Calculated properties

In the lab, FeTe (P4/nmm) shows an ordered moment of 2 μB (for Fe). With LDA, we obtain for tetragonal iron telluride a density of states within about 0.2 eV of the Fermi energy of 0.892 states/eV per atom, a ⟨vF⟩ of 2.579 10⁵ m/s, a spin polarisation of the electronic states near the Fermi level of -4.91 % and a maximum atom-resolved spin moment of 1.869 μ_B.

In experiments on Ga2Te3 (sphalerite, F-43m), the density is 5.75 g/cm³. With GGA-PBE, we obtain for monoclinic gallium(III) telluride (Ga2Te3) in No. 9 a cell parameter a of 7.355 Å, a lattice constant b of 12.90 Å, a lattice constant c of 7.326 Å, a theoretical density of 5.273 g cm⁻³, an avg. NN distance rNN of 2.638 Å and a conventional unit cell angle β of 108.8 °.

Calculations on an ultrathin sheet of zirconium disulfide (ZrS2) (in-plane strain εxx = εyy = -0.75%) with HSE yield a calculated largest gap near EF of 1.815 eV and a calculated HOMO-LUMO energy gap ΔEHL of 1.815 eV.

With PBE+rVV10L, we obtain for trigonal B6N3SbP2 in No. 157 (remark: doubtful: it includes the strain energy of another functional's geometry) an alloy formation enthalpy from the P3m1 parent compounds B2NP and B2NSb of 46.14 meV atom⁻¹.

With GGA-PBE, we obtain for the (0 0 1) facet of orthorhombic Sn4Pt in No. 68 (thickness t = 9.6 Å) (remark: doubtful: it includes the strain energy of another functional's geometry) a surface formation energy of 0.66 J m-2.

Calculations on an ultrathin sheet of rhombohedral MoSeTe in No. 160 (3 layers thick) with LDA (remark: doubtful) yield a valence band maximum below the vacuum level of 3.72 eV.

With RPBE, we obtain for the (1 0 0) facet of monoclinic Zn6TeS2Se3 in No. 5 (thickness t = 17.9 Å) a conduction band minimum below the vacuum level of 3.64 eV.

With GGA-PBEsol, we obtain for a neutral Li vacancy (next to 5 Li, 3 N and 1 O) in Li16Nb2N8O in R-3 (27-atom cell, from the pure elements) (remark: doubtful: it includes the strain energy of another functional's geometry) a formation energy of 2.58 eV.

Calculations on an ultrathin sheet of monoclinic Bi3SbSe3Te3 in No. 6 (2 layers thick) with PBE0@PBE (remark: doubtful) yield a conduction band minimum below the vacuum level of 4.56 eV.

Calculations on an ultrathin sheet of rhombohedral In2SeS in No. 160 (3 layers thick) with PBE+D3(BJ) (remark: doubtful) yield a conduction band minimum below the vacuum level of 5.04 eV.

With PET-OMat-S (machine-learned potential), we obtain for a Sn-on-Ga substitution (SnGa) (site 1 of 3) in triclinic Ga3In2AsN4 in No. 1 (substitution level 1/9) a ΔE_sub of 1.18 eV.

With PET-MAD-S 1.6+D3(BJ) (machine-learned potential), we obtain for monoclinic Hf3S4Se2 in No. 12 a volume per atom of 23.4 Å3/atom.

Calculations on monoclinic Al8Co3 in No. 12 with r²SCAN yield a density of states within about 0.4 eV of the Fermi energy of 0.357 states/eV per atom.

Calculations on monoclinic Cd4SeS2Te in No. 6 with Stillinger-Weber (force field) yield a GH of 31.34 GPa, a VRH Young's modulus of 78.70 GPa, a highest Gamma-point phonon wavenumber of the calculated cell of 362.3 cm⁻¹, an alloy formation enthalpy from the Pmm2 parent compounds Cd4S3Te and Cd4Se3Te of 1.087 meV atom⁻¹, a ν_VRH of 0.256 and a longitudinal wave velocity of the polycrystalline aggregate of 4.200 km s⁻¹.

Calculations on neutral H at an interstitial site (H_i) in triclinic Ge7Si5 in No. 1 (24-atom supercell, Si-rich conditions) with vdW-DF (remark: doubtful: it includes the strain energy of another functional's geometry) yield a formation energy of 1.68 eV.

Calculations on the (1 0 0) facet of tetragonal zirconia (ZrO2) in No. 137 (thickness t = 9.0 Å) with GGA-PBEsol yield a valence band maximum below the vacuum level of 5.14 eV.

With MACE-MPA-0 (machine-learned potential), we obtain for B substituting for C in Nb2SC MAX phase in P63/mmc (1 in 8) a ΔE_sub of -0.44 eV.

When NbN (phase not stated) is measured, the work function is 3.92 eV. Calculations on the (10-10) facet of delta′-niobium nitride (thickness t = 10.3 Å) with GGA-PBE yield a workfunction of 3.69 eV.

With EAM (force field), we obtain for the (0001) facet of trigonal Al3Cu2 in No. 164 (thickness t = 10.1 Å) a surface formation energy of 0.99 J m-2.

Calculations on a neutral O vacancy (VO) (next to 1 Ge and 2 Mg) in monoclinic magnesium metagermanate (MgGeO3) in No. 12 (cell size N_atoms = 30) with GGA-PBEsol yield a mean radial displacement of the defect's first coordination shell (positive outward) of 0.032 Å and a max. displacement of host atoms of 0.227 Å.

With GGA-PBEsol, we obtain for B substituting for C in TaNbC2 in R-3m (1 in 14) a density of states within about 0.4 eV of the Fermi energy of 0.333 states/eV per atom.

Calculations on rhombohedral GaAlY2O6 in No. 148 with GGA-PBEsol yield an electron effective mass of 1.84 m_0.

With r²SCAN, we obtain for triclinic CrW2N3 in No. 1 a density of states within about 0.4 eV of the Fermi energy of 0.357 states/eV per atom, a spin polarisation of the electronic states near the Fermi level of 44.20 % and a maximum atom-resolved spin moment of 2.377 μ_B.

Calculations on neutral H at an interstitial site (H_i) in orthorhombic Sn2Cu3Au3 in No. 38 (32-site supercell, all Δμ = 0 relative to the elemental phases) with PET-OMat-S (machine-learned potential) (remark: doubtful: it relaxed to a cell whose proportions differ from the given one's by over 8%) yield a formation energy of 0.48 eV.

With GGA-PBEsol, we obtain for a P-on-C substitution (PC) (site 6 of 6) in trigonal TiSiC2 in No. 156 (substitution level 1/18) (remark: doubtful) a net magnetic moment of the simulation cell (spin only) of 1 μ_B.

Experimentally, ScN (Fm-3m) has a volume of 11.39 Å³/atom (diffraction). Calculations on B1 scandium nitride with GGA-PBEsol yield a volume per atom of 11.2 Å3/atom.

Calculations on the (1 0 0) facet of tetragonal AgSrSeF in No. 129 (thickness t = 4.2 Å) with GGA-PBEsol yield a calculated E_gap of 1.06 eV.

With GGA-PBE, we obtain for Pd3Au in Fm-3m (remark: doubtful: the cell and its end members may not have kept one structure) a ΔE_mix vs. Im-3m Au and Im-3m Pd of -39.73 meV atom⁻¹.

Calculations on the (100) surface of TiCrO4 in Pmn21 (4.4 Å film) with PET-OMat-S (machine-learned potential) yield a surface formation energy of 1.18 J m-2.

Calculations on the (0 0 1) facet of orthorhombic indium monoselenide (InSe) in No. 58 (thickness t = 10.3 Å) with LAK yield a valence band maximum below the vacuum level of 5.54 eV.

With AM05, we obtain for the (11-20) facet of rhombohedral cesium oxide (Cs2O) in No. 166 (thickness t = 10.7 Å) a surface formation energy of 0.22 J m-2.

With GGA-PBE, we obtain for a neutral Mg vacancy (VMg) (site 6 of 7) in orthorhombic Mg14SiBi in No. 38 (cell size N_atoms = 32) a density of states within about 0.4 eV of the Fermi energy of 0.446 states/eV per atom.